With r2SCAN, we obtain for Cu2SrO3 [Cmmm, no. 65] a lattice parameter a of 3.932 angstrom, a lattice parameter b of 11.50 angstrom, a c lattice constant of 3.516 angstrom, a density of 5.486 g/cm^3, a mean nearest-neighbour distance of 2.019 angstrom and a minimum first-shell distance around Cu of 1.895 angstrom. When Cu2SrO3 (Cmmm) is measured, a = 3.931, b = 11.563, c = 3.493 Å (powder, diffraction, on the paper's own axes).